* tetragonal CoGaNZn₂ in P4/mmm: DFT-PBE volume 13 Å³/atom
* monoclinic CGe₃Si₂ in Cm, gallium incorporated on the germanium sublattice (next to 1 C), substituted fraction x = 1/18: DFT-PBEsol energy of substitution -0.2 eV
* antiperovskite AlCSc₃: DFT-PBE DOS within ~0.4 eV of E_F 0.350 states/eV per atom
* orthorhombic PtSiZr in Pnma, (0 0 1) surface, thickness t = 11.3 Å: DFT-PBEsol specific surface energy 2.6 J/m^2
* B2 LaMg: DFT-PBE DOS within ~0.2 eV of E_F 1.078 states/eV per atom, average v_F 3.456 10⁵ m/s
* normal spinel Mg₂O₄Sn in Fd3̄m: DFT-PBE formation energy per atom -2.2 eV per atom
* trigonal NTaZr in P31m: DFT-PBEsol DOS within ~0.4 eV of E_F 0.450 states/eV per atom
* orthorhombic Pb₃SSe₂ in Immm, (0 1 0) surface, thickness t = 6.0 Å: DFT-PBEsol E_vac − E_VBM 4.4 eV
* rhombohedral Al₃NO₃ in R3̄m, neutral aluminum vacancy (next to 1 N and 3 O), simulation box of 28 atoms: DFT-PBEsol average outward relaxation of the first-neighbor shell around the defect 0.122 Å, maximum host-atom displacement Δr_max 0.128 Å
* tetragonal Ge₃LaRh in I4mm, gallium incorporated on the germanium sublattice (4-fold site), substituted fraction x = 1/15: DFT-PBEsol energy of substitution 0.0 eV
* NiAs-type NiTe in P6₃/mmc, (112̄0) surface, thickness t = 7.9 Å: DFT (LDA) DOS within ~0.2 eV of E_F 0.668 states/eV per atom
* monoclinic AlCu₃In₂O₆ in C2/m: MACE-MPA-0+D3(BJ) (machine-learned potential) minimum optical phonon frequency ω_min at the Γ point (imaginary modes negative) 69.14 cm-1
* orthorhombic AgCuPtZn in Pmm2, (1 1 0) surface, thickness t = 8.9 Å: DFT-r2SCAN specific surface energy 1.2 J/m^2
* monoclinic Ge₄O₁₆Si₂SnZr in Cm: rigid-ion Morse (force field) volume 10 Å³/atom
* tetragonal MoTe₈Zr in P422, (1 0 0) surface, thickness t = 6.5 Å: DFT-PBE work function φ 4.6 eV
* monoclinic Ge₅STe₄ in Cm, (0 1 0) surface, thickness t = 6.1 Å: DFT (LDA) E_vac − E_VBM 4.9 eV
* Mo2S2SeTe in P3m1: rVV10 lattice constant a 3.339 Å, lattice constant c 26.15 Å
* wurtzite GaN: WC (remark: doubtful: it includes the strain energy of another functional's geometry) formation energy per atom -0.7 eV per atom [observed: formation enthalpy -100 kJ/mol]
* monoclinic FeRbS₂ in C2/c, (0 0 1) surface, thickness t = 7.2 Å: DFT-r2SCAN (remark: doubtful: it includes the strain energy of another functional's geometry) specific surface energy 0.5 J/m^2
* orthorhombic BaBr₂ in Pnma, neutral barium vacancy, 24-atom simulation cell, Br-rich chemical potentials: PET-OMat-S (machine-learned potential) defect formation energy 0.4 eV
* Ni, (0001) film, about 10 Å thick: DFT-PBEsol DOS within ~0.2 eV of E_F 2.005 states/eV per atom, spin polarization near E_F -83.36 %, maximum site-projected spin moment 0.684 μB
* Ta2O5 in Cmmm, N substituting for O (site 1 of 3), 1 in 20: DFT-PBEsol energy of substitution 5.3 eV
* Ti in P6/mmm, (10-10) surface, 16.7 Å film: RPBE DOS within ~0.2 eV of E_F 1.311 states/eV per atom
* PdNiGeSi in Pmc21, (010) surface, 5.9 Å film: RPBE (remark: doubtful: it includes the strain energy of another functional's geometry) specific surface energy 1.2 J/m^2